Calculated properties

Task: estimate the revTPSS result for TlBi (Pm3̄m).
Answer: density of states within about 0.2 eV of the Fermi level 0.596 states/eV per atom

Task: estimate the DFT-PBEsol result for Ga3P2As (P3m1).
Answer: lowest optical phonon at the zone centre (negative if imaginary) 60.00 cm⁻¹

Task: estimate the DFT-HSE06 result for In₃P₂As (Imm2).
Answer: calculated smallest direct gap 0.856 eV

Q: What does DFT-PBEsol give for FeAlF₅ (Immm) (+0.75% axial strain in the [010] direction)?
A: The net moment is 0.57 μB per atom.

Task: estimate the DFT-r2SCAN result for Ag₃Al₅ (P4/mmm) (ε_biax = +3% in the (001) plane).
Answer: strain normal to the (001) plane -2.359 %

Q: What does DFT-PBE give for Eu₃FeO (Pm3̄m) (ε_biax = -2% in the (110) plane)?
A: The density is 7.408 g/cm³, the mean distance to the nearest neighbour is 2.642 Å, the shortest distance from Eu to its first shell of neighbours is 2.420 Å, the longest distance from Eu to its first shell of neighbours is 2.473 Å and the strain normal to the (110) plane is 2.191 %.

Q: What does DFT-PBEsol give for Pb3GeO4 (Cm)?
A: The calculated smallest direct gap is 1.872 eV.

Task: estimate the HSE06@PBE result for lithium bismuthate (R3c) (at the lattice parameters of LiNbO₃).
Answer: calculated band gap 2.12 eV
Experiment gives unstrained LiBiO3 (Pccn) a band gap of 1.63 eV.

Task: estimate the DFT-PBEsol result for a 2D sheet of CrAsSe₄ (-3% equibiaxial in-plane strain).
Answer: density of states within about 0.2 eV of the Fermi level 0.464 states/eV per atom, spin polarisation near the Fermi level 38.81 %, largest spin moment on one atom 2.314 μB, energy relative to the unstrained cell 20.40 meV/atom and mean in-plane stress, positive in tension -3.183 N/m

Task: estimate the DFT-PBEsol result for Ti₄Nb₄Si₅Ge₃ (Pm) (+1.5% uniaxial deformation along [100], cell otherwise fixed).
Answer: mean distance to the nearest neighbour 2.589 Å, shortest distance from Ge to its first shell of neighbours 2.553 Å and longest distance from Ge to its first shell of neighbours 3.107 Å

Task: estimate the rSCAN result for PbLa2SnO6 (R3).
Answer: calculated band gap 2.99 eV

Task: estimate the PET-OMAD-S+D3(BJ) (machine-learned potential) result for NaLiNb₂O₆ (R3) (-2% axial strain in the [0001] direction).
Answer: energy relative to the unstrained cell 2.373 meV/atom and uniaxial stress, positive in tension -3.445 GPa

Task: estimate the DFT-PBEsol result for In₃AlN₄ (P3m1) (remark: doubtful: the gap is so narrow that the bands may be inverted).
Answer: mean electron mass 0.05 electron masses

Q: What does DFT-PBE give for manganous sulfide (Cmc2₁)?
A: The largest spin moment on one atom is 4.458 μB.
Measurements on MnS (α, Fm-3m) find an ordered moment of 5 μB (for Mn, 4.2 K).

Q: What does DFT-HSE06 give for half-Heusler TaFeSb (remark: doubtful: the differences between the cells may be largely numerical noise or rounding)?
A: The calculated band gap is 1.60 eV.
In experiments on TaFeSb (F-43m), the band gap is 0.53 eV (room-temperature FTIR reflectance).

Q: What does PET-OMAD-S (machine-learned potential) give for InGaAlP3 (P3m1)?
A: The energy of formation is -0.37 eV per atom.